Computed values

r2SCAN+rVV10 predicts that cadmium orthogermanate (Cd2GeO4) [Ama2] has a magnetization M of 0.00 Bohr magnetons per atom.
r2SCAN predicts that BaPb2Tm6S12 [P-6] (remark: 4f moments left out) has a magnetization M of 0.00 Bohr magnetons per atom.
PBE predicts that Ac3Sr(111) surface [Pm-3m] has a specific surface energy of 0.57 J/m2.
HSE06+D3 gives ilmenite-type SnTiO3 a calculated Eg (direct) of 2.20 eV, a calculated density of 4.88 g/cm3 and a formation energy ΔEcp relative to the most competing phases of 44 meV/atom.
r2SCAN predicts that Al4AcEr [P6/mmm] has a calculated density of 5.92 g/cm3, a formation energy ΔEcp relative to the most competing phases of 49 meV/atom and a DOS(EF) of 0.54 per eV per atom.
r2SCAN predicts that Li2PdH [P3m1] has a magnetization M of 0.00 Bohr magnetons per atom.
r2SCAN, with faces that a learned potential relaxed and DFT didn't predicts that In2TeO6 [P321] has a formation energy of a 5 nm nanoparticle from MLIP-relaxed slabs (no DFT relaxation) of -1.432 eV per atom.
RPBE predicts that the (111) surface of IrGaSn [F-43m] has a RPBE adsorption energy of CH3 of 0.84 eV.
r2SCAN predicts that GaZrSi [Cmcm] (non-spin-polarized) has a formation enthalpy of -0.62 eV per atom.
r2SCAN predicts that Pt2PdTi [P4/nmm] has an atomic volume of 15.0 Å3/atom.
Quantum ESPRESSO (PBE) gives a 20-micron zincblende BN film with a doping level of 5 x 10^15 cm^-3 (remark: an upper limit) a log10 of the tunneling current density at breakdown of -20 A/cm².
PBE gives protactinium pentoxide (Pa2O5) [C2/c] a magnetization M of 0.00 Bohr magnetons per atom.
Our DFT code (r2SCAN) gives cubic BN doped with beryllium to a concentration of 10^17.9 cm⁻³ and grown at 1300 °C and anion share 0.9 (remark: in holes, at the solubility limit) a base-10 logarithm of the doping limit per cm³ of 18.20.
Our DFT code (r2SCAN) gives GaSb, doped with 10^19.7 cm⁻³ Ge, grown at 550 °C with anion share 0.22 and 10^−2.5 bar of hydrogen, annealed at 375 °C a log₁₀ of the hole density in cm⁻³ of 19.71, a log10 of the compensating charge density in e/cm³ of 14.14, a common logarithm of the solubility per cubic centimeter of 20.51 and a supersaturation in energy terms of -0.419 eV.
r2SCAN (on a learned potential's structures, which DFT didn't relax again where its forces were small, with any size correction from that potential's own relaxations) predicts that TaYRa2O6 [Fm-3m] (ion: Cu, by: interstitial, directions: 1) has a Cu interstitial migration barrier of 1.09 eV.
r2SCAN+rVV10 predicts that PdBa2 [R-3m] has a calculated density of 4.72 g/cm3, a cohesive energy of the solid of 3.38 eV per atom and a DOS(EF) of 0.438 per eV per atom.
r2SCAN gives KLiSiF6 [F-43m] an atomic volume of 12.2 Å3/atom.
evGW0 from r2SCAN gives beryllium silicate (Be2SiO4) [R-3] a smallest direct gap from eigenvalue self-consistent GW0 of 9.87 eV. As measured, it has a band gap of 8.5 eV (single crystal, 300 K, estimate from VUV reflection and luminescence excitation spectra).
PBE gives Al2PtCa [Cmcm] a magnetization M of 0.00 Bohr magnetons per atom.
PBE predicts that Th3RbAs4(0001) surface [R-3m] (differently terminated) has a specific surface energy of 0.63 J/m2.
r2SCAN+rVV10 gives HfSn2S6 [P-3m1] a calculated density of 4.91 g/cm3, a formation energy ΔEcp relative to the most competing phases of 0 meV/atom and a cohesive energy of the solid of 4.51 eV per atom.
HSE06 defect energies in mass action predicts that GaSe, doped with 10^18 cm⁻³ Zn, grown at 900 °C with anion share 0.65 has a log₁₀ of the hole density in cm⁻³ of 16.04, a common logarithm of the solubility per cubic centimeter of 18.14 and a supersaturation in energy terms of -0.0564 eV.
VASP (PBE, half hole) gives the H3C–Si(O)(O)–CH2–Si–H dimer on a surface strained by +0.5% a ΔEB(Si 2p) of the left atom of 2.94 eV and a Si 2p XPS shift of the right-hand atom of 0.70 eV.
r2SCAN+rVV10 predicts that Cd2Br3 [P-3m1] has a calculated density of 4.83 g/cm3, a formation energy ΔEcp relative to the most competing phases of 203 meV/atom and a cohesive energy of the solid of 2.14 eV per atom.
r2SCAN+rVV10 predicts that MgNaSb [P4/nmm] has an atomic volume of 27.1 Å3/atom. Experiment gives it a volume of 27.57 Å³/atom (diffraction).
r2SCAN+rVV10 predicts that Li3OI [Pm-3m] has a calculated density of 3.90 g/cm3, a formation energy ΔEcp relative to the most competing phases of 104 meV/atom and a cohesive energy of the solid of 3.48 eV per atom.
r2SCAN+rVV10 gives Ga2Ra3O5Br2 [I4/mmm] a calculated density of 7.70 g/cm3, a formation energy ΔEcp relative to the most competing phases of 131 meV/atom and a cohesive energy of the solid of 4.77 eV per atom.
r2SCAN+rVV10 predicts that sodium hexachlorozirconate (Na2ZrCl6) [R-3] has a calculated density of 2.54 g/cm3, a formation energy ΔEcp relative to the most competing phases of -23 meV/atom and a cohesive energy of the solid of 3.95 eV per atom. Measurements on Na2ZrCl6 (P-3m1) find a density of 2.43 g/cm³ (298 K).
the learned potential PET-MAD, at its own relaxed structure and not DFT's predicts that Cu3SrLi2 [P6/mmm] has a volume V after geometry optimisation with a machine-learned force field of 16.73 Å3/atom, a formation energy from a machine learning potential at its own optimized geometries of 0.013 eV per atom and a machine-learned force field energy above the hull of competing phases at MLFF-optimised geometries of 68 meV/atom.
PBE predicts that CdAu3 [I4/mmm] has a magnetization M of 0.00 Bohr magnetons per atom.
r2SCAN+rVV10 gives NbYN2Br2 [P2/c] an atomic volume of 21.9 Å3/atom.
Our DFT code (PBE) predicts that GaInP2 on GaInAs2 at +0% strain, cation first (remark: positive if it keeps its carrier in the second material) has a conduction band offset (CBO) of 0.556 eV.